DFT results

FeV3Hf2 in R-3m, #166 by GGA-PBEsol → average volume per atom 15.2 Å^3/atom
C2H8N6NiS2 in P2_1/c, #14, at a pressure of 1 GPa by r2SCAN+rVV10 → average volume per atom 9.3 Å^3/atom [lab value: C2H8N6NiS2 (P21/c) at ambient pressure: volume 10.35 Å³/atom (293 K, diffraction)]
SnGePb4 in Cm, #8, at a pressure of 2 GPa by r²SCAN → average volume per atom 35.5 Å^3/atom
Mn6Bi2P in P-62m, spins alternating (0001) planes by r²SCAN (remark: doubtful) → average volume per atom 18.2 Å^3/atom
LiYO2 in P6_3/mmc, #194 by GGA-PBEsol → average volume per atom 14.8 Å^3/atom [lab value: LiYO2 (P21/c): volume 12.87 Å³/atom (diffraction)]
Sr2CuPd3P4 in P-4m2, +3% biaxial strain in the (001) plane by r²SCAN → average volume per atom 18.5 Å^3/atom
CuO in P4_2/mmc, #131 by r²SCAN → average volume per atom 10.8 Å^3/atom [lab value: CuO (C2/c): volume 10.13 Å³/atom (diffraction)]
IrSnF6 in R-3, #148 by GGA-PBEsol → average volume per atom 14.7 Å^3/atom
vacancy-ordered double perovskite Rb2SeBr6 in Fm-3m, #225 by GGA-PBEsol → average volume per atom 31.9 Å^3/atom
Fe2AgSbTe4 in Aem2, #39, -1.2% biaxial strain parallel to (001) by SevenNet-0 (machine-learned potential) → average volume per atom 31.2 Å^3/atom
Mg5HgS4Se2 in P3m1, -1.5% biaxial strain in the (11-20) plane by r²SCAN → average volume per atom 24.0 Å^3/atom
Sn2Ge2Si3 in R3m, #160, +1.6% biaxial strain parallel to (0001) by r²SCAN → average volume per atom 25.5 Å^3/atom
Zn5MgSe2Te4 in P3m1, #156, +2.4% biaxial strain parallel to (0001) by HSE → average volume per atom 28.7 Å^3/atom
Sn3S in Pmm2, #25 by r²SCAN → average volume per atom 27.1 Å^3/atom
Ge in P43212 by GGA-PBEsol → average volume per atom 20.4 Å^3/atom [lab value: volume 20.45 Å³/atom (diffraction)]
KCl3 in R-3m, #166 by PET-OMAD-S (machine-learned potential) → average volume per atom 38.1 Å^3/atom